DFT results

## cubic NiP2 in Pa-3
DFT-r2SCAN results
volume: 13.4 Å³ per atom
measured: NiP2 (C2/c): volume 14.50 Å³/atom (diffraction)

## Sr3MnRuO7 in I4mm
DFT-r2SCAN results
volume: 12.7 Å³ per atom

## Zr4ZnO2 in Cmcm
DFT-r2SCAN results
volume: 15.5 Å³ per atom

## Y7SbS5 in Cmcm
r2SCAN+rVV10 results
volume: 22.8 Å³ per atom

## Na3ScBr6 in P-31c
r2SCAN+rVV10 results
volume: 29.0 Å³ per atom
measured: volume 29.78 Å³/atom (diffraction)

## YNi6Ge4 in R-3m
DFT-r2SCAN results
volume: 13.3 Å³ per atom

## Ba3CdNb2O9 in P-3m1
DFT-r2SCAN results
volume: 14.6 Å³ per atom

## W2AlSi3 in P3_112
r2SCAN+rVV10 results
volume: 13.7 Å³ per atom

## SrMgZr7O16 in P1
r2SCAN0 results
volume: 12.4 Å³ per atom

## YAgGe in P-62m
DFT-r2SCAN results
volume: 20.7 Å³ per atom

## MnI2 in P-3m1
r2SCAN+rVV10 results
volume: 33.4 Å³ per atom

## NaBaGaS3 in Pnma
DFT-HSE06 results
volume: 25.4 Å³ per atom
measured: volume 24.86 Å³/atom (296 K, diffraction)

## CsNdZnTe3 in Cmcm
DFT-HSE06 results
volume: 38.9 Å³ per atom
measured: volume 36.83 Å³/atom (153 K, diffraction)

## ordered Hf0.25Zr0.75C in Pm-3m
DFT-r2SCAN results
volume: 12.9 Å³ per atom

## ScZr2N3 in Immm
DFT-r2SCAN results
volume: 11.8 Å³ per atom

## La3AgN in Cmcm
DFT-r2SCAN results
volume: 26.3 Å³ per atom

## ScZrN2 in R-3m
DFT-r2SCAN results
volume: 11.7 Å³ per atom

## antifluorite Rb2S in Fm-3m
r2SCAN+rVV10 results
volume: 38.1 Å³ per atom
measured: volume 37.31 Å³/atom (diffraction)

## ZnBeS2 in I-42d
DFT-r2SCAN results
volume: 16.8 Å³ per atom

## PaHfTc2 in Fm-3m
DFT-r2SCAN results
volume: 18.7 Å³ per atom

## Ca2ZnN2 in I4/mmm
DFT-HSE06 results
volume: 16.1 Å³ per atom
measured: volume 16.26 Å³/atom (diffraction)

## Co2RuSn in Fm-3m
DFT-r2SCAN results
volume: 14.0 Å³ per atom

## Na2PbO2 in P-1
r2SCAN+rVV10 results
volume: 16.4 Å³ per atom

## ordered MnGa0.5Al0.5 in Pmmm
DFT-r2SCAN results
volume: 14.0 Å³ per atom